Computed values

compound & space group & case & theory & remark & result & experimental value \\
\hline
InAlS3 & Pnnm & - & HSE06 & - & computed minimum direct band gap 3.04 eV & - \\
Ti$_{4}$N$_{5}$ & P$\bar{1}$ & - & r2SCAN & - & enthalpy of formation -1.72 eV atom⁻¹ & - \\
Th$_{2}$BaSi$_{6}$ & P6/mmm & - & r2SCAN+rVV10 & - & density ρ 6.53 g cm⁻³; E$_{compound}$ − E$_{competing}$ phases 39 meV/atom; E$_{coh}$ 5.42 eV atom⁻¹; DOS at the Fermi level 0.59 per eV per atom & - \\
ScTiV$_{2}$Ge$_{2}$ & P4mm & (001)-oriented surface & r2SCAN & - & E$_{surf}$ 1.39 J/m^2 & - \\
PtB & Cmcm & (130)-oriented surface & r2SCAN & - & E$_{surf}$ 0.21 J/m^2 & - \\
Pd$_{2}$PrH$_{2}$ & P6/mmm & (10-10) surface & r2SCAN & - & E$_{surf}$ 1.03 J/m^2 & - \\
SiC: 4H-SiC with 3 N added and 1 C removed, structure 419646 & - & - & PBEsol & - & E − E$_{initial}$ -1.19 eV & - \\
AlB2-type CaB$_{2}$ & - & - & PBE & - & atomic volume 12.2 Å^3/atom & - \\
LiYSn & F$\bar{4}$3m & - & PBE & - & total magnetic moment per atom 0.00 Bohr magnetons per atom & - \\
LiPr2Ni2 & P4/mbm & - & r2SCAN & - & density ρ 6.18 g cm⁻³; E$_{compound}$ − E$_{competing}$ phases 42 meV/atom; DOS at the Fermi level 0.75 per eV per atom & - \\
LaThAl3 & Cmcm & - & r2SCAN & - & atomic volume 25.9 Å^3/atom & - \\
Si$_{3}$O$_{5}$(O$_{2}$) & P1 & - & r2SCAN & - & total magnetic moment per atom 0.00 Bohr magnetons per atom & - \\
BaPdGa & P213 & - & r2SCAN & - & density ρ 6.36 g cm⁻³; E$_{compound}$ − E$_{competing}$ phases -33 meV/atom; E$_{coh}$ 3.70 eV atom⁻¹; DOS at the Fermi level 0.64 per eV per atom & - \\
Cs$_{2}$Ba$_{5}$Au$_{10}$Sn$_{2}$ & R$\bar{3}$m & - & PBE & - & atomic volume 35.0 Å^3/atom & - \\
Y3Si5 on Si, La first, 1/3 Ga in plane 1, doped to 2.5 × 10²⁰ cm⁻³ & - & - & PBEsol & - & ideal work of separation 2.40 J/m^2; depth of the Fermi level in the slab's own bands 0.00 eV & - \\
Zn3(PO4)2 & P21/c & - & r2SCAN & - & hydrogenic donor ionization energy E$_{D}$ 113.97 meV; donor Bohr radius 7.7 angstrom; static dielectric constant for point-charge screening 8.5 & - \\
Dy$_{2}$ScNbO$_{7}$ & Imma & - & r2SCAN & 4f levels left out & computed minimum direct band gap 2.90 eV & - \\
ThSnSb$_{3}$ & P4/nmm & - & r2SCAN+rVV10 & - & density ρ 8.12 g cm⁻³; E$_{compound}$ − E$_{competing}$ phases 43 meV/atom; E$_{coh}$ 4.16 eV atom⁻¹; DOS at the Fermi level 0.63 per eV per atom & - \\
SrCrO$_{4}$ & P2$_{1}$/m & - & r2SCAN+rVV10 & - & atomic volume 14.3 Å^3/atom & SrCrO4 (P21/c): volume 14.26 Å³/atom (diffraction) \\
MoS$_{2}$ with Nb impurities at 10^20.67 cm⁻³, grown at 1100 °C under conditions corresponding to 0.9 on a scale from anion-poor (0) to anion-rich (1) & - & - & r2SCAN & an upper limit & log10 of the number of compensating elementary charges per cm³ 12 & - \\
BiAlTeO$_{6}$ & P312 & - & r2SCAN+D4 & - & atomic volume 12.3 Å^3/atom & - \\
MgCuAs & F$\bar{4}$3m & - & r2SCAN & - & density ρ 5.35 g cm⁻³; E$_{coh}$ 3.22 eV atom⁻¹; DOS at the Fermi level 0.015 per eV per atom & - \\
O3-NaScO$_{2}$ & - & - & r2SCAN & - & density ρ 3.57 g cm⁻³; E$_{compound}$ − E$_{competing}$ phases -195 meV/atom; E$_{coh}$ 5.81 eV atom⁻¹ & - \\
YCuTe2 & R-3m & - & r2SCAN & - & enthalpy of formation -0.88 eV atom⁻¹ & - \\